DFT results

At the HLE17 level, the Zn_{Al} defect in Al2CS [P-4m2] (1 out of 16) shows a calculated largest gap near E_F of 1.241 eV and a calculated ε(lowest unoccupied) − ε(highest occupied) of 0.000 eV.
At the OFR2 level, a neutral Cd vacancy (next to 2 Se and 2 Te) in PbCd3Se3Te [Pmm2] (32-atom cell) shows a calculated largest gap near E_F of 0.786 eV and a calculated ε(lowest unoccupied) − ε(highest occupied) of 0.786 eV.
According to GW (G₀W₀@r²SCAN), Mg3Cd2Zn2O7 [Cm] has a calculated largest gap near E_F of 2.251 eV and a calculated ε(lowest unoccupied) − ε(highest occupied) of 2.251 eV.
According to PBEsol+SOC, ilmenite-type ZnTiO3 [R-3] has a calculated largest gap near E_F of 3.033 eV and a calculated ε(lowest unoccupied) − ε(highest occupied) of 3.033 eV. In experiments on it, the band gap is 3.1 eV.
According to LDA, the neutral Se_{i} defect in K3AuSe2 [R-3c] (24-atom host supercell) has a calculated largest gap near E_F of 1.805 eV and a calculated ε(lowest unoccupied) − ε(highest occupied) of 1.805 eV.
At the GGA-PBEsol level, Cu2MnSiS4 [Pmn21] shows a calculated largest gap near E_F of 0.497 eV and a calculated ε(lowest unoccupied) − ε(highest occupied) of 0.497 eV.
At the PBEsol+U level, Nb substituting for Ta in TaO2F [Imma] (1 in 8) shows a calculated largest gap near E_F of 2.249 eV and a calculated ε(lowest unoccupied) − ε(highest occupied) of 2.249 eV. Experiment gives undoped TaO2F (Pm-3m) an optical gap of 4.1 eV (powder, diffuse reflectance).
At the GW (G₀W₀@PBEsol) level, the neutral O_{i} defect in InGa2P3 [P2] (24-atom host supercell) shows a calculated largest gap near E_F of 1.894 eV and a calculated ε(lowest unoccupied) − ε(highest occupied) of 1.894 eV.
At the DSH level, BaNiO3 [P6_3mc] shows a calculated largest gap near E_F of 4.259 eV and a calculated ε(lowest unoccupied) − ε(highest occupied) of 4.259 eV.
At the TASK level, Zr3Ni4Sb2As2 [Fmm2] shows a calculated largest gap near E_F of 0.653 eV and a calculated ε(lowest unoccupied) − ε(highest occupied) of 0.653 eV.
According to TASK, the Pd_{Si} defect (site 1 of 4) in 8H-SiC [P6_3mc] (dopant: Pd, 3.12%) (remark: doubtful: the moment doesn't fit the electron count, so bands are partly filled on this k-mesh) has a calculated largest gap near E_F of 0.477 eV and a calculated ε(lowest unoccupied) − ε(highest occupied) of 0.000 eV. In the lab, undoped SiC (8-layer polytype, P63mc) shows a band gap of 2.8 eV (optical).
At the DD-RSH-CAM level, the Rh_{Cu} defect in 3R-YCuO2 (dopant: Rh, 25%) shows a calculated largest gap near E_F of 3.255 eV, a calculated ε(lowest unoccupied) − ε(highest occupied) of 3.255 eV and a net magnetic moment of the simulation cell (spin only) of 2 μ_B. Experiment gives undoped YCuO2 (phase not stated) an optical gap of 3.5 eV.
According to HSE, Zr substituting for Ta in Ta2O5 [Pmmn] (12.5% Zr) has a calculated largest gap near E_F of 2.914 eV, a calculated ε(lowest unoccupied) − ε(highest occupied) of 0.305 eV, a net magnetic moment of the simulation cell (spin only) of 1 μ_B and a highest spin magnetic moment among all atomic sites of 0.366 μ_B. In the lab, undoped Ta2O5 (phase not stated) shows a band gap of 3.9 eV.
At the revM06 level, Cs2AgNbSe4 [Fddd] shows a calculated largest gap near E_F of 4.348 eV and a calculated ε(lowest unoccupied) − ε(highest occupied) of 4.348 eV.
At the LDA level, Zr substituting for Ti in HfTiN2O [I4mm] (1 in 5) shows a calculated largest gap near E_F of 1.066 eV and a calculated ε(lowest unoccupied) − ε(highest occupied) of 1.066 eV.
According to HSE, a neutral O interstitial in Li2CO3 [P63/mcm] (36-atom cell) has a calculated largest gap near E_F of 6.059 eV and a calculated ε(lowest unoccupied) − ε(highest occupied) of 6.059 eV. As measured, undoped Li2CO3 (C2/c) has an optical gap of 7.5 eV (roughly, between 7.1 and 7.6 eV by the onset's assumed shape, at 295 K, by reflection electron energy loss spectroscopy).
At the r²SCAN level, the neutral Vac_{Ga} defect in BaGaGeH [P3m1] (36-atom host supercell) shows a calculated largest gap near E_F of 0.283 eV and a calculated ε(lowest unoccupied) − ε(highest occupied) of 0.000 eV.
At the HSE06+D3(BJ) level, Te substituting for I (site 3 of 6) in MgI2 [P3m1] (1 in 24) shows a calculated largest gap near E_F of 3.107 eV, a calculated ε(lowest unoccupied) − ε(highest occupied) of 0.000 eV, a net magnetic moment of the simulation cell (spin only) of 1 μ_B and a highest spin magnetic moment among all atomic sites of 0.523 μ_B.
According to SCAN, the neutral Vac_{La} defect in LaYCu2O2Te2 [P4mm] (32-atom host supercell) has a calculated largest gap near E_F of 1.510 eV and a calculated ε(lowest unoccupied) − ε(highest occupied) of 0.000 eV.
According to HSEsol, the Al_{Ga} defect (site 1 of 2) in BaGa4O7 [Pmn2_1] (1 out of 16) (remark: doubtful: the cell isn't fully relaxed) has a calculated largest gap near E_F of 4.719 eV and a calculated ε(lowest unoccupied) − ε(highest occupied) of 4.719 eV.
According to HSE, the Cd_{In} defect in Zn2InPN4 [Pmn2_1] (1 out of 4) has a calculated largest gap near E_F of 2.755 eV and a calculated ε(lowest unoccupied) − ε(highest occupied) of 0.000 eV.
According to GGA-PBEsol, Mg substituting for In (site 2 of 2) in ScIn2N3 [Cc] (1 in 12) has a calculated largest gap near E_F of 1.377 eV and a calculated ε(lowest unoccupied) − ε(highest occupied) of 0.000 eV.
At the HSE level, Br substituting for Cl (5-fold site) in FrCuCl3 [C2/c] (1 in 18) (remark: doubtful) shows a calculated largest gap near E_F of 2.707 eV.
At the r²SCAN level, Li5PS [P4/mmm] shows a calculated largest gap near E_F of 1.847 eV and a calculated ε(lowest unoccupied) − ε(highest occupied) of 1.847 eV.
At the HSE level, the neutral Vac_{S} defect (site 1 of 3) in Zn4S3Te [R3m] (32-atom host supercell) (remark: doubtful) shows a calculated largest gap near E_F of 0.615 eV.
At the HSE level, the Zn_{Cu} defect in Rb2CuTaSe4 [P-1] (1 out of 4) shows a calculated largest gap near E_F of 1.832 eV, a calculated ε(lowest unoccupied) − ε(highest occupied) of 1.024 eV, a net magnetic moment of the simulation cell (spin only) of 1 μ_B and a highest spin magnetic moment among all atomic sites of 0.530 μ_B.
According to HSE, P substituting for O (site 4 of 4) in K2ZnSi2O6 [C2221] (1 in 24) has a calculated largest gap near E_F of 2.091 eV, a calculated ε(lowest unoccupied) − ε(highest occupied) of 2.005 eV, a net magnetic moment of the simulation cell (spin only) of 1 μ_B and a highest spin magnetic moment among all atomic sites of 0.410 μ_B.
At the vdW-DF-cx level, the neutral Cu_{i} defect in GaI2 [C2/m] (24-atom host supercell) shows a calculated largest gap near E_F of 0.507 eV and a calculated ε(lowest unoccupied) − ε(highest occupied) of 0.000 eV.
At the r²SCAN level, the I_{Se} defect (next to 2 Cu and 3 Sc) in ScCuSe2 [P2/m] (1 out of 16) shows a calculated largest gap near E_F of 0.598 eV and a calculated ε(lowest unoccupied) − ε(highest occupied) of 0.000 eV.
At the TASK level, the neutral Vac_{Ga} defect (site 4 of 4) in Ga2AlN3 [Pm] (48-atom host supercell) shows a calculated largest gap near E_F of 2.373 eV and a calculated ε(lowest unoccupied) − ε(highest occupied) of 0.504 eV. When Ga2AlN3 (alloy, P63mc) is measured, the band gap is 4.09 eV (film, photoluminescence peak).
At the RS-DDH level, the Mg_{Li} defect in LiO [C2/m] (1 out of 24) shows a calculated largest gap near E_F of 5.215 eV, a calculated ε(lowest unoccupied) − ε(highest occupied) of 5.215 eV, a net magnetic moment of the simulation cell (spin only) of 1 μ_B and a highest spin magnetic moment among all atomic sites of 0.473 μ_B. As measured, undoped LiO (P63/mmc) has an optical gap of 3.0 eV (powder, 295 K, UV/Vis diffuse reflectance).
At the HSE06+D3(BJ) level, the neutral S_{Sn} defect (site 2 of 2) in TiSnS4 [P3m1] (36-atom host supercell) shows a calculated largest gap near E_F of 1.196 eV and a calculated ε(lowest unoccupied) − ε(highest occupied) of 1.196 eV.